r²SCAN predicts that magnesium orthogermanate (Mg2GeO4) (Cmc21) (remark: without LO-TO splitting) has a highest Γ-point phonon frequency of 757 cm^-1. Measurements on Mg2GeO4 (Fd-3m) find a highest zone-centre phonon of 777 cm⁻¹ (powder, Raman).
GLLB-SC predicts that SrPbN2 (I-42d) has a harmonic mean of the directional hole effective masses of 0.917 mₑ.
PET-MAD-S 1.6 (machine-learned potential) gives Mg2SeTe (I-42d) (at 3 GPa) a mean atomic volume of 28.0 Å³ per atom.
GGA-PBEsol gives CsAgOsO4 (I-4) an effective mass of electrons of 0.86 mₑ.
r²SCAN predicts that MgZnO2 (P3m1) (uniaxially strained by +1.5% along [0001]) has a mean atomic volume of 11.9 Å³ per atom.
rVV10 predicts that Pb2CdI6 (P-31m) has a harmonic mean of the directional hole effective masses of 0.773 mₑ, a G_Hill of 7.18 GPa, an isotropic Young's modulus in the Voigt–Reuss–Hill (VRH) scheme of 18.91 GPa, a single-crystal elastic constant C11 of 31.27 GPa and a single-crystal elastic constant C12 of 11.59 GPa.
rVV10 gives Ta2MoSe4Te2 (P3m1) (remark: without LO-TO splitting) a highest Γ-point phonon frequency of 274 cm^-1.
GGA-PBEsol predicts that NaCd2AlSe3S (Cm) has a formation energy of -0.81 eV per atom.